AlGa7Zn4 [Amm2, #38] was studied in PET-OMat-S (machine-learned potential), where its enthalpy of formation equals 0.03 eV/atom.
Within LDA, In2Ga2Se3Te [P3m1] is found to have an enthalpy of formation of -0.45 eV/atom.
When LuH2 (Fm-3m) is measured, the formation enthalpy is -49.5 kcal/mol (from dissociation pressures). cubic LuH2 was studied in PBEsol, where its enthalpy of formation equals -0.74 eV/atom.
CdHgSTe [Pmm2] was studied in PET-OMAD-S (machine-learned potential), where its enthalpy of formation equals -0.30 eV/atom.
AlGaFe2 [P4/mmm, #123] was studied in PBE, where its enthalpy of formation equals -0.19 eV/atom.
Cu7InO4 [P2/m, #10] was studied in PBE (remark: doubtful), where its enthalpy of formation equals -0.43 eV/atom.
InGa6YN8 [P-42m] was studied in PET-MAD-S 1.6 (machine-learned potential), where its enthalpy of formation equals -0.64 eV/atom.
In2Zn2O5 [P6_3/mmc, #194] was studied in revPBE (remark: doubtful: it includes the strain energy of another functional's geometry), where its enthalpy of formation equals -1.35 eV/atom.
Within MACE-MPA-0 (machine-learned potential), MnScBC [P4mm, #99] is found to have an enthalpy of formation of -0.29 eV/atom.
Within MACE-MPA-0 (machine-learned potential), AgPdEuAs2 [P4/nmm, #129] is found to have an enthalpy of formation of -0.68 eV/atom.
Within PET-MAD-S 1.6 (machine-learned potential), NbTi2Hf3N6 [Amm2, #38] is found to have an enthalpy of formation of -1.82 eV/atom.
Within PBE, Mn6ScGe6 [P6/mmm, #191] is found to have an enthalpy of formation of -0.31 eV/atom.
Within LDA, Hf2S3Se [P3m1, #156] is found to have an enthalpy of formation of -1.75 eV/atom.
Within PET-OMat-S (machine-learned potential), PtNi3 [Pmmm] is found to have an enthalpy of formation of -0.05 eV/atom.
Within r2SCAN+D3(BJ), AuSe3 [P4/mmm, #123] (remark: doubtful: it includes the strain energy of another functional's geometry) is found to have an enthalpy of formation of 0.13 eV/atom.
Within PBEsol, YSc2AlN4 [C2/m] is found to have an enthalpy of formation of -1.70 eV/atom.
InAl2Sb3 [Imm2] was studied in PBE, where its enthalpy of formation equals -0.15 eV/atom.
VMgSrO4 [I4mm, #107] was studied in PBE, where its enthalpy of formation equals -2.44 eV/atom.
Within PBE, Ti2SrBaS6 [P-6m2, #187] is found to have an enthalpy of formation of -1.60 eV/atom.
ZnHg3 [Fm-3m, #225] was studied in PBE+D4, where its enthalpy of formation equals 0.11 eV/atom.
Experimentally, TiS (P63/mmc) has a formation enthalpy of -63.4 kcal/mol, or -1.37 eV/atom (298 K). Within PBEsol, NiAs-type TiS (remark: doubtful: it includes the strain energy of another functional's geometry) is found to have an enthalpy of formation of -1.60 eV/atom.
Within PBE, GeBi2Se2Te2 [Imm2, #44] (remark: doubtful: it includes the strain energy of another functional's geometry) is found to have an enthalpy of formation of -0.12 eV/atom.
Within SevenNet-0 (machine-learned potential), Nb4O5S5 [P-1, #2] is found to have an enthalpy of formation of -1.49 eV/atom.
Within PBE, Ti3Zr4HfSi8 [Pm, #6] is found to have an enthalpy of formation of -0.84 eV/atom.
Within LDA, In3PAs2 [Imm2, #44] is found to have an enthalpy of formation of -0.21 eV/atom.
Mg5Cd5S2Se8 [Cm, #8] was studied in PBE, where its enthalpy of formation equals -0.95 eV/atom.
CuPr2S4 [I4/mmm, #139] was studied in SevenNet-0 (machine-learned potential), where its enthalpy of formation equals -1.44 eV/atom.
Within PBEsol, SnPdCuAu [P3m1, #156] is found to have an enthalpy of formation of -0.01 eV/atom.
Within LDA, GaAl2As3 [I-4m2, #119] is found to have an enthalpy of formation of -0.42 eV/atom.
Within PBE+D3, BiCuK2F6 [P4/mmm, #123] (remark: doubtful: it includes the strain energy of another functional's geometry) is found to have an enthalpy of formation of -2.24 eV/atom.
Measurements on Pt3V (I4/mmm) find a formation enthalpy of -110 kJ/mol (direct synthesis calorimetry at 1473 K). Pt3V [Pm-3m, #221] was studied in PBEsol, where its enthalpy of formation equals -0.45 eV/atom.
Within optB86b-vdW, a sheet of WTe2 is found to have an enthalpy of formation of 0.01 eV/atom.